Calculated properties

## IrCuAl2 [P4/mmm, tetragonal]
PBE results
lowest q = 0 optical phonon frequency ν_opt (minus sign if imaginary): 113.9 cm-1

## Ba2BiTaO6 [Amm2], on the lattice of Pb2BiTaO6
r2SCAN results
remark: doubtful
direction-averaged hole mass mh (harmonic mean): 0.278 m₀

## YScSi2O7 [C2, monoclinic]
MACE-MPA-0 (machine-learned potential) results
average volume per atom: 12.5 Å³/atom

## molybdenum sulfoselenide [C2/m, monoclinic]
GFN1-xTB (tight binding) results
remark: doubtful: it relaxed to a cell whose proportions differ from the given one's by over 8%
average volume per atom: 19.0 Å³/atom

## Zn2SnGeO6 [R3, rhombohedral], (0001) in-plane biaxial strain of +2.25%, no out-of-plane cell relaxation
GLLB-SC results
electron band mass: 0.24 m₀

## HfSnGe2O8 [Cmm2], -1.2% biaxial strain in the (010) plane
SevenNet-l3i5 (machine-learned potential) results
E_strained − E_unstrained: 5.575 meV/atom
average of the two in-plane principal stresses (tension taken as positive): -6.825 GPa

## Pd3HgCd3Sn [Pm]
SevenNet-l3i5 (machine-learned potential) results
average volume per atom: 19.1 Å³/atom

## TaWMo2P4 [Cm, monoclinic], biaxially strained by -1% in the (100) plane
SevenNet-0 (machine-learned potential) results
E_strained − E_unstrained: 3.243 meV/atom
average of the two in-plane principal stresses (tension taken as positive): -3.529 GPa

## Al2InN3 [Immm, orthorhombic]
PET-MAD-S 1.6 (machine-learned potential) results
Hill shear modulus: 144.2 GPa
modulus of elasticity (Hill average): 360.4 GPa
Voigt-Reuss-Hill Poisson ratio ν_VRH: 0.249
speed of sound (longitudinal, polycrystalline): 8.497 km s⁻¹
polycrystalline transverse sound velocity: 4.911 km s⁻¹
Debye temperature derived from elastic moduli: 759.6 K

## dibarium titanate [I4/mmm, tetragonal]
rigid-ion Morse (force field) results
elastic constant C44: 30.86 GPa

## tausonite (strontium titanium oxide)
MACE-MPA-0 (machine-learned potential) results
average volume per atom: 12.3 Å³/atom
experiment: volume 11.91 Å³/atom (diffraction)

## Si3C5 [P-43m, cubic], (001) in-plane biaxial strain of -2.25%, no out-of-plane cell relaxation
PBE results
average nearest-neighbor distance: 1.717 Å
distance from carbon to the closest atom in its first coordination shell: 1.638 Å
d_max from C to its first coordination shell: 1.852 Å

## ZrPtS4 [C2/m]
PET-OMAD-S+D3(BJ) (machine-learned potential) results
average volume per atom: 18.7 Å³/atom

## SbGaP2 [P3m1, trigonal], at a pressure of 6 GPa
PBE results
unit-cell edge length a: 3.745 Å
c-axis lattice parameter: 7.663 Å
ρ: 4.523 g/cm³
average nearest-neighbor distance: 2.395 Å
average Sb-site bond length (4 nearest neighbors): 2.714 Å

## NiAl2 [Immm]
PBE results
average volume per atom: 13.5 Å³/atom

## tetragonal PbTiO3 [P4mm]
PBE results
direction-averaged hole mass mh (harmonic mean): 0.598 m₀

## K5AgS3 [P-62m, hexagonal], biaxially strained by +3% in the (0001) plane
PBEsol results
remark: without LO-TO splitting
top zone-centre optical mode: 241 cm-1

## wurtzite tin monocarbide [P6_3mc, hexagonal]
r2SCAN results
remark: doubtful
average high-frequency dielectric constant: 9.129
orientationally averaged refractive index in the long-wavelength limit: 3.021

## cubic barium dichloride
GW (G0W0 from PBE) results
computed direct band gap: 7.875 eV

## zinc-blende CdSe [F-43m], -1% biaxial strain in the (001) plane
PBEsol0 results
computed direct band gap: 1.837 eV
experiment: unstrained CdSe (sphalerite, F-43m): band gap 1.7 eV (300 K, direct)

## Th2AsN2 [I4/mmm], at 2 GPa
PBEsol results
density of states N(E) averaged over approximately EF ± 0.2 eV: 0.718 states/eV per atom

## phosphorus(III) iodide [R-3, rhombohedral], at a pressure of 2 GPa
rev-vdW-DF2 results
average volume per atom: 31.9 Å³/atom

## Gd2OsC4 [Ibam, orthorhombic]
PBE+U results
unit-cell edge length a: 7.855 Å
b-axis lattice constant: 9.551 Å
c-axis lattice parameter: 5.363 Å

## scandium [P6/mmm, hexagonal]
PBEsol results
average volume per atom: 23.5 Å³/atom
experiment: Sc (P63/mmc): volume 24.81 Å³/atom (diffraction)

## InS, sheet, on the lattice of InSe
LDA results
ionization potential (IP): 6.33 eV

## NaTl-type LiCd [Fd-3m]
PBEsol results
density of states N(E) averaged over approximately EF ± 0.2 eV: 0.326 states/eV per atom
Fermi velocity averaged over the Fermi surface: 10.35 10⁵ m/s

## elemental gallium-II [I-43d, cubic]
r2SCAN results
average volume per atom: 17.8 Å³/atom
experiment: Ga (Cmcm): volume 18.63 Å³/atom (220 K, diffraction)

## HoCrP2 [P4/nmm, tetragonal]
PBE results
average volume per atom: 16.7 Å³/atom

## SnV3O4F6 [Fm-3m, cubic]
r2SCAN results
total magnetic moment per atom: 0.23 μB/atom

## Ca2HgH6 [I4/mmm, tetragonal]
LDA results
formation energy per atom: -0.50 eV per atom

## rutile-type tantalum(IV) oxide, sheared by +0.75% between the [001] and [100] axes
PET-OMat-S (machine-learned potential) results
E_strained − E_unstrained: 0.221 meV/atom
τ_shear: 0.711 GPa

## KNaMg2As2 [P4mm], +1.5% biaxial strain in the (100) plane
HSE03 results
computed band gap: 1.40 eV